DFT results

Within PET-MAD-S 1.6 (machine-learned potential), CsScBr$_2$Cl (P4/mmm, tetragonal) (+2.25% biaxial strain in the (110) plane) is found to have a V/N of 31.2 Å^3/atom.
Within PBEsol, BaSrMgReO6 (F-43m) is found to have a total magnetic moment per atom of 0.09 μ_B/atom.
Within PET-MAD-S 1.6 (machine-learned potential), Ca$_2$Y$_2$CP$_2$ (P$\bar{6}$m2, hexagonal) is found to have a formation enthalpy of -0.81 eV per atom.
Within PBEsol, Mn4Co4CN (P4/mmm) (at 1.5 GPa) is found to have a largest local magnetic moment (spin contribution) of 2.126 μB.
ZnAl$_2$SiO$_6$ (P$\bar{3}$m1, trigonal) (at 1.5 GPa) was studied in LDA, where its conduction-band effective mass equals 0.45 mₑ.
Within PBEsol, MnFe$_5$ (P$\bar{3}$m1, trigonal) (+1.5% biaxial strain in the (0001) plane) (remark: doubtful) is found to have a strain energy of 7.088 meV per atom.
In the lab, ZrO2 (monoclinic, P21/c) shows a formation enthalpy of -1100.6 kJ/mol (298 K). ZrO$_2$ (P4$_2$/nmc, tetragonal) was studied in PBE, where its formation enthalpy equals -3.42 eV per atom.
WZ GaAs was studied in PBEsol+D3(BJ), where its lowest zone-center optical phonon frequency (negative if imaginary) equals 52.51 1/cm.
Within PBEsol, ScTaP$_2$ (P$\bar{3}$m1, trigonal) is found to have an electronic density of states near the Fermi level (within about 0.4 eV) of 0.337 states/eV per atom and a total energy with respect to the P$\bar{6}$m2 configuration with 30% unlike-atom pairs of 37.41 meV per atom.
Ni3CuAl2 (P-6m2) was studied in AM05, where its electronic density of states near the Fermi level (within about 0.2 eV) equals 0.466 states/eV per atom.
Cd2InAsO2 (I4/mmm) was studied in MACE-MPA-0 (machine-learned potential) (remark: without LO-TO splitting), where its maximum zone-center phonon frequency (no LO-TO splitting) equals 396 1/cm.
Within LDA, BaCaVO$_4$ (I4mm, tetragonal) is found to have a total magnetic moment per atom of 0.11 μ_B/atom.
MnFePtNi (Pmm2) (-0.5% biaxial strain in the (001) plane) was studied in MACE-MPA-0 (machine-learned potential), where its V/N equals 13.1 Å^3/atom.
Within r2SCAN+D4, AgBiAsI (R3m, rhombohedral) is found to have a lowest zone-center optical phonon frequency (negative if imaginary) of 40.96 1/cm.
NaLiS$_2$ (P6$_3$/mmc, hexagonal) (-3% biaxial strain in the (0001) plane) was studied in revTPSS, where its V/N equals 18.7 Å^3/atom.
Within PBEsol, Ti3Co2Al2 (C2/m) (-0.75% biaxial strain in the (001) plane) is found to have a V/N of 13.7 Å^3/atom.
Within PET-OMat-S+D3(BJ) (machine-learned potential), In$_4$Se$_3$S (P3m1, trigonal) (remark: without LO-TO splitting) is found to have a maximum zone-center phonon frequency (no LO-TO splitting) of 258 1/cm.
An atomically thin sheet of Ta$_4$TiS$_{10}$ was studied in r2SCAN+SOC, where its vacuum work function equals 6.03 eV.
Within PBEsol, GeSi$_3$O$_8$ (R3m, rhombohedral) is found to have a formation enthalpy of -2.54 eV per atom.
A sheet of Al2SeS was studied in PBEsol (remark: doubtful), where its conduction band minimum below the vacuum level equals 4.08 eV.
Within PBEsol, Pt$_3$Ni$_3$Ge$_2$Si (Pm, monoclinic) (-1.5% biaxial strain in the (001) plane) is found to have a longest Ge bond length in the first coordination shell of 2.793 Å and an out-of-plane strain ε$_⊥$ for the (001) orientation of 1.946 %.
PdAu (Pm-3m) was studied in AM05, where its C$_{44}$ equals 102.8 GPa and its ν (Hill average) equals 0.400.
Within SCAN, WCo$_2$Al (Fm$\bar{3}$m, cubic) (no spin) is found to have a computed VBM–CBM gap of 0.00 eV.
Within SevenNet-0 (machine-learned potential), T′-Nd$_2$CuO$_4$ (I4/mmm, tetragonal) (+5.4% shear strain between [100] and [001]) is found to have a strain energy of 4.314 meV per atom and a σ$_{shear}$ of 1.856 GPa.
LuNiBi (F$\bar{4}$3m, cubic) (on the lattice of LuNiSb) was studied in PET-OMat-S+D3(BJ) (machine-learned potential), where its Voigt–Reuss–Hill shear modulus equals 73.34 GPa, its isotropic Young's modulus in the Voigt–Reuss–Hill (VRH) scheme equals 183.3 GPa, its C$_{11}$ equals 239.9 GPa, its C$_{12}$ equals 62.89 GPa, its C$_{44}$ equals 64.67 GPa and its ν (Hill average) equals 0.249.
Within HSE06, an atomically thin sheet of GaGe$_2$SbS$_5$ is found to have a computed VBM–CBM gap of 1.00 eV.
Within r2SCAN, PtCu (P3m1, trigonal) (+0.75% biaxial strain in the (0001) plane) is found to have an out-of-plane strain ε$_⊥$ for the (0001) orientation of -0.675 %.
Within PBE, Ag$_2$PdSn (Pm, monoclinic) (+2% biaxial strain in the (001) plane) is found to have an electronic density of states near the Fermi level (within about 0.2 eV) of 0.400 states/eV per atom, a strain energy of 5.372 meV per atom and an average in-plane stress (σ$_{xx}$ + σ$_{yy}$)/2 (tensile > 0) of 2.370 GPa.
Within PET-MAD-S 1.6 (machine-learned potential), Zr$_2$AlN (P6$_3$/mmc, hexagonal) (+2% biaxial strain in the (0001) plane) is found to have a V/N of 16.9 Å^3/atom.
In the lab, unstrained FeAs (orthorhombic MnP-type, Pnma) shows an ordered moment of 0.5 μB (powder, for Fe, 12 K, neutron diffraction). MnP-type FeAs (+1.5% biaxial strain in the (100) plane, other dimensions held) was studied in PBE, where its largest local magnetic moment (spin contribution) equals 1.337 μB.
Within mBJ, ScInO$_3$ (R3c, rhombohedral) is found to have a computed lowest direct bandgap of 4.552 eV.
HfCrN$_2$ (P$\bar{3}$m1, trigonal) was studied in r2SCAN, where its V/N equals 10.6 Å^3/atom.